Calculated properties

Calculations on Sb2Sr2ZnFe2O8 (space group I4/mmm) with PBE+D3(BJ) (remark: doubtful: the average over energy may be far from the value at the Fermi level itself, and can even change the other way) yield a density of states within about 0.4 eV of the Fermi level of 0.303 states/eV per atom and a spin polarisation near the Fermi level of -47.67 %.

With DFT (LDA), we obtain for ordered ZrS1.5Se0.5 (space group P3m1) a calculated smallest direct gap of 0.905 eV.

Calculations on fluorite TiO2 (space group Fm-3m) with PBE0 yield a calculated band gap of 3.38 eV. When TiO2 (phase not stated) is measured, the band gap is 3.0 eV (bulk).

With DFT-r2SCAN, we obtain for scandium gallium aluminum nitride (Sc3GaAl2N6) (space group Amm2) ((100)-plane biaxial strain: +1.2%) a lattice constant a of 4.394 Å, a lattice constant b of 3.506 Å, a lattice constant c of 18.77 Å, a density of 3.935 g/cm³, a mean distance to the nearest neighbour of 1.996 Å and a shortest distance from Sc to its first shell of neighbours of 2.072 Å.

With PBE0@PBE, we obtain for Al3B5N8 (space group Pmm2) (pressurized to 1.5 GPa) a calculated smallest direct gap of 4.963 eV.

With PBE+D3(BJ), we obtain for WReS2Se2 (space group R3m) a volume of 18.4 Å³ per atom.

Calculations on Mg5Pb (space group R32) with EAM (force field) yield a volume of 23.7 Å³ per atom.

With PBE+D4, we obtain for cesium bismuth bromide (Cs3Bi2Br9) (space group P-3m1) (uniaxial strain ε = +4.5% along [1-100]) a calculated band gap of 2.43 eV. In experiments on unstrained Cs3Bi2Br9 (trigonal layered perovskite derivative, P-3m1), the optical gap is 2.6 eV (powder, UV-vis diffuse reflectance).

Calculations on ordered Ge0.5Si2.5N4 (space group Pm) (uniaxial strain ε = +1% along [100]) with HSE06@PBE yield a calculated smallest direct gap of 5.594 eV.

With SevenNet-0 (machine-learned potential), we obtain for LiHS (space group Pmc21) an energy relative to the Pcca structure of -0.320 meV/atom.

Calculations on Heusler MnCo2Sb (space group Fm-3m) with rSCAN (remark: doubtful) yield a density of states within about 0.2 eV of the Fermi level of 0.197 states/eV per atom and a spin polarisation near the Fermi level of 99.83 %.

Calculations on In2PN (space group P3m1) (pressurized to 2 GPa) with DFT-PBE yield a lattice constant a of 3.838 Å, a lattice constant c of 6.395 Å, a density of 5.590 g/cm³, a mean distance to the nearest neighbour of 2.277 Å, a shortest distance from P to its first shell of neighbours of 2.466 Å and a longest distance from P to its first shell of neighbours of 2.556 Å.

With DFT-HSE06, we obtain for lead chromium oxide (PbCrO3) (space group Pm-3m) (remark: not the ground state) a net moment of 0.40 μB per atom.

Calculations on lead calcium molybdenum oxide (Pb2CaMoO6) (space group Fm-3m) with HSE06@PBE yield a calculated band gap of 3.50 eV.

Calculations on α-LaB3O6 ((001)-plane biaxial strain: +2.4%) with DFT-r2SCAN yield a calculated band gap of 5.50 eV.

With DFT (LDA), we obtain for NbWS2Te2 (space group P3m1) (uniaxial strain ε = +1% along [1-100]) a density of states within about 0.2 eV of the Fermi level of 0.648 states/eV per atom.

Calculations on rutile IrO2 with MACE-MPA-0 (machine-learned potential) yield a lowest optical phonon at the zone centre (negative if imaginary) of 132.2 cm⁻¹.

With DFT-r2SCAN, we obtain for a sheet of H2FeO2 a largest spin moment on one atom of 3.674 μB.

Calculations on gallium aluminum nitride (Ga2AlN3) (space group P3m1) with MACE-MPA-0+D3(BJ) (machine-learned potential) (remark: without LO-TO splitting) yield a top optical phonon of 758 cm⁻¹.

With DFT-HSE06, we obtain for lithium iron sulfide (LiFeS2) (space group C2/m) (remark: not the ground state) a largest spin moment on one atom of 1.101 μB.

With r2SCAN+SOC, we obtain for lead zinc telluride (PbZnTe2) (space group I4/mcm) (pressurized to 4 GPa) a volume of 26.5 Å³ per atom.

With DFT-PBEsol, we obtain for hafnium iridium nickel silicide (HfIr2NiSi4) (space group Pm) a density of states within about 0.2 eV of the Fermi level of 0.468 states/eV per atom.

With DFT-PBE, we obtain for ordered Hf0.2Zr0.8N (space group C2/m) a density of states within about 0.2 eV of the Fermi level of 0.319 states/eV per atom.

With DFT-PBE, we obtain for zirconium titanium platinum silicide (Zr2TiPtSi4) (space group Pm) a density of states within about 0.2 eV of the Fermi level of 0.456 states/eV per atom.

Calculations on ordered Sn0.25Si0.75O2 (space group P3) ((0001)-plane biaxial strain: -3%) with DFT-PBEsol yield a lattice constant a of 5.044 Å, a lattice constant c of 9.110 Å, a density of 2.738 g/cm³, a mean distance to the nearest neighbour of 1.643 Å, a shortest distance from O to its first shell of neighbours of 1.609 Å and a longest distance from O to its first shell of neighbours of 1.630 Å.

With DFT-PBE, we obtain for Fe6CoPt intermetallic (space group P4/mmm) ((001)-plane biaxial strain: -0.5%) a density of states within about 0.2 eV of the Fermi level of 0.628 states/eV per atom, a spin polarisation near the Fermi level of -36.07 % and a largest spin moment on one atom of 2.738 μB.

Calculations on AuZr2 intermetallic (space group I4/mmm) with DFT-PBE (remark: without LO-TO splitting) yield a top optical phonon of 210 cm⁻¹.

Calculations on zinc-blende GaBi (space group F-43m) with PET-OMat-S (machine-learned potential) (remark: without LO-TO splitting) yield a top optical phonon of 171 cm⁻¹.

With DFT-PBE, we obtain for ZrO2 (space group P42/nmc) (+1.5% biaxial strain in the (110) plane) a calculated smallest direct gap of 4.044 eV. As measured, ZrO2 (tetragonal, P42/nmc) has a smallest direct gap of 5.87 eV (film, nanostructure, 5 nm layers in Al2O3 nanolaminate, Al2O3 absorption subtracted, optical transmission and reflection).

With DFT-PBEsol, we obtain for SrAl4 intermetallic (space group I4/mmm) a volume of 21.8 Å³ per atom.

With DFT (LDA), we obtain for tungsten bismuth fluoride (WBiF) (space group P-6m2) (pressurized to 1 GPa) a density of states within about 0.2 eV of the Fermi level of 1.182 states/eV per atom.

Calculations on ordered Ge1.5Si1.5N4 (space group R3) with GLLB-SC yield a calculated smallest direct gap of 4.921 eV.